DFT results

Task: estimate the M06-SX result for barium nickel trioxide [P63mc].
Answer: calculated widest DOS gap near the Fermi level EF 3.633 eV and calculated E_LUMO − E_HOMO 3.633 eV

Task: estimate the HSE06 result for ordered Mg0.2Cd0.4Hg0.4Te [Cm].
Answer: calculated widest DOS gap near the Fermi level EF 0.838 eV and calculated E_LUMO − E_HOMO 0.838 eV

Task: estimate the r2SCAN result for a neutral O interstitial in LiV3O8 [P21/m] (48-atom cell).
Answer: calculated widest DOS gap near the Fermi level EF 1.146 eV and calculated E_LUMO − E_HOMO 1.146 eV

Task: estimate the HISS result for cubic hafnium vanadate [Pa-3].
Answer: calculated widest DOS gap near the Fermi level EF 5.041 eV and calculated E_LUMO − E_HOMO 5.041 eV

Task: estimate the PBEsol result for Y substituting for Sc in MgScNO [P4/mmm] (1 in 8).
Answer: calculated widest DOS gap near the Fermi level EF 0.763 eV and calculated E_LUMO − E_HOMO 0.763 eV

Task: estimate the GW (G0W0@r2SCAN) result for substitutional P on the In site (P_{In}) in wolframite-type indium orthovanadate (site fraction 1/4).
Answer: calculated widest DOS gap near the Fermi level EF 2.340 eV and calculated E_LUMO − E_HOMO 1.332 eV

Task: estimate the r2SCAN+D3(BJ) result for I substituting for Te (site 2 of 3) in Mo4S2Se3Te3 [P1] (1 in 6).
Answer: calculated widest DOS gap near the Fermi level EF 0.698 eV and calculated E_LUMO − E_HOMO 0.000 eV

Task: estimate the PBEsol result for a neutral Cd vacancy (VCd) (site 4 of 5) in Cd5Se4Te2Zn [Cm] (periodic cell with 36 atoms).
Answer: calculated widest DOS gap near the Fermi level EF 0.708 eV and calculated E_LUMO − E_HOMO 0.000 eV

Q: What does r2SCAN give for substitutional La on the Ba site (LaBa) in Ba3NiO4 [R-3c] (site fraction 1/12)?
A: The calculated widest DOS gap near the Fermi level EF is 0.755 eV and the calculated E_LUMO − E_HOMO is 0.415 eV.

Q: What does LDA give for Se substituting for Br in Cs2PbGeBr6 [Fm-3m] (4.17% Se)?
A: The calculated widest DOS gap near the Fermi level EF is 0.588 eV and the calculated E_LUMO − E_HOMO is 0.000 eV.

Q: What does r2SCAN+rVV10 give for substitutional Pb on the Na site (PbNa) in F6Fr2NaRh [Fm-3m] (site fraction 1/4)?
A: The calculated widest DOS gap near the Fermi level EF is 1.576 eV and the calculated E_LUMO − E_HOMO is 0.000 eV.

Q: What does r2SCAN+rVV10 give for substitutional Pb on the Ta site (PbTa) in ferroelectric lithium metatantalate [R3c] (site fraction 1/8)?
A: The calculated widest DOS gap near the Fermi level EF is 3.123 eV and the calculated E_LUMO − E_HOMO is 0.000 eV.
When undoped LiTaO3 (R3c) is measured, the band gap is 4.6 eV.

Task: estimate the HSE06 result for substitutional Ni on the Al site (NiAl) in delafossite copper aluminum dioxide [R-3m] (site fraction 1/7).
Answer: calculated widest DOS gap near the Fermi level EF 2.716 eV, calculated E_LUMO − E_HOMO 0.000 eV, total spin magnetic moment of the cell 1 μB and maximum local spin moment 1.649 μB

Q: What does HSE06 give for substitutional Ni on the P site (NiP) in CuN2P [I-42d] (site fraction 1/8) (remark: doubtful: the moment doesn't fit the electron count, so bands are partly filled on this k-mesh)?
A: The calculated widest DOS gap near the Fermi level EF is 1.535 eV, the calculated E_LUMO − E_HOMO is 0.000 eV, the total spin magnetic moment of the cell is 2.5 μB and the maximum local spin moment is 1.664 μB.

Task: estimate the HSE06 result for a neutral O interstitial in FrYO2 [P63/mmc] (32-atom cell).
Answer: calculated widest DOS gap near the Fermi level EF 1.995 eV, calculated E_LUMO − E_HOMO 1.560 eV, total spin magnetic moment of the cell 2 μB and maximum local spin moment 1.056 μB

Q: What does HSE06 give for substitutional Sc on the Y site (ScY) in beta-YPS [C2/m] (10% Sc substitution)?
A: The calculated widest DOS gap near the Fermi level EF is 6.620 eV and the calculated E_LUMO − E_HOMO is 6.620 eV.

Task: estimate the HSE06 result for substitutional Sb on the P site (SbP) (site 1 of 4) in As3GaIn6P4 [P1] (site fraction 1/8).
Answer: calculated widest DOS gap near the Fermi level EF 0.791 eV and calculated E_LUMO − E_HOMO 0.791 eV

Q: What does HSE06 give for ordered Cd0.5Zn0.5Te [Cm]?
A: The calculated widest DOS gap near the Fermi level EF is 1.762 eV and the calculated E_LUMO − E_HOMO is 1.762 eV.

Task: estimate the MGGAC result for BaP2O4H4 [P2/c].
Answer: calculated widest DOS gap near the Fermi level EF 6.015 eV and calculated E_LUMO − E_HOMO 6.015 eV

Q: What does PBEsol give for B2CuO5Ra [C2]?
A: The calculated widest DOS gap near the Fermi level EF is 1.923 eV and the calculated E_LUMO − E_HOMO is 0.668 eV.

Task: estimate the HSE06 result for substitutional S on the O site (SO) in ClHg2O [P-1] (site fraction 1/8).
Answer: calculated widest DOS gap near the Fermi level EF 2.678 eV and calculated E_LUMO − E_HOMO 2.678 eV

Q: What does HSE06 give for As substituting for O (site 1 of 4) in Ag2ZnSiO4 [Pc] (1 in 16)?
A: The calculated widest DOS gap near the Fermi level EF is 0.877 eV, the calculated E_LUMO − E_HOMO is 0.877 eV, the total spin magnetic moment of the cell is 1 μB and the maximum local spin moment is 0.253 μB.

Q: What does r2SCAN+rVV10 give for substitutional Cl on the S site (ClS) (site 4 of 4) in MgS2SeZn2 [P3m1] (site fraction 1/16)?
A: The calculated widest DOS gap near the Fermi level EF is 2.104 eV and the calculated E_LUMO − E_HOMO is 0.000 eV.

Q: What does evGW0@PBEsol give for a neutral O vacancy (site 7 of 7) in MgZn6O7 [Cm] (28-atom cell)?
A: The calculated widest DOS gap near the Fermi level EF is 2.853 eV and the calculated E_LUMO − E_HOMO is 2.853 eV.

Task: estimate the HSE06 result for substitutional As on the Te site (AsTe) (site 2 of 2) in ordered GeSe0.25Te0.75 [Cm] (site fraction 1/9).
Answer: calculated widest DOS gap near the Fermi level EF 0.380 eV and calculated E_LUMO − E_HOMO 0.000 eV

Q: What does HSE06 give for substitutional Hg on the Li site (HgLi) in Li2Na2O4Ru [C2/m] (site fraction 1/6) (remark: not the ground state; doubtful)?
A: The calculated widest DOS gap near the Fermi level EF is 0.875 eV.

Q: What does r2SCAN give for a neutral S vacancy (VS) (site 6 of 6) in Cd4S6SeZn3 [R3m] (periodic cell with 42 atoms)?
A: The calculated widest DOS gap near the Fermi level EF is 1.331 eV and the calculated E_LUMO − E_HOMO is 1.331 eV.

Q: What does PBEsol give for ordered In0.2Ga0.4Al0.4N [I4mm]?
A: The calculated widest DOS gap near the Fermi level EF is 0.344 eV and the calculated E_LUMO − E_HOMO is 0.344 eV.

Task: estimate the DD-PBE0 result for a neutral Zn vacancy (VZn) (site 3 of 4) in ordered Mg0.125Zn0.875O [C2] (periodic cell with 32 atoms).
Answer: calculated widest DOS gap near the Fermi level EF 1.748 eV, calculated E_LUMO − E_HOMO 0.809 eV, total spin magnetic moment of the cell 2 μB and maximum local spin moment 0.555 μB

Q: What does HSE06 give for substitutional Pb on the Sn site (PbSn) in GeO5SnSr [C2/c] (site fraction 1/4)?
A: The calculated widest DOS gap near the Fermi level EF is 3.823 eV and the calculated E_LUMO − E_HOMO is 3.823 eV.

Q: What does r2SCAN give for substitutional Ge on the Co site (GeCo) in double perovskite CoFeLa2O6 [R-3] (site fraction 1/4)?
A: The calculated widest DOS gap near the Fermi level EF is 1.053 eV and the calculated E_LUMO − E_HOMO is 0.000 eV.

Q: What does HSE06+D3(BJ) give for a neutral S vacancy (VS) in MoSSe [Pmma] (periodic cell with 24 atoms)?
A: The calculated widest DOS gap near the Fermi level EF is 0.610 eV and the calculated E_LUMO − E_HOMO is 0.610 eV.
In the lab, MoSSe (P3m1) shows a band gap of 1.96 eV (film, 1 layer, 13 K, scanning tunnelling spectroscopy).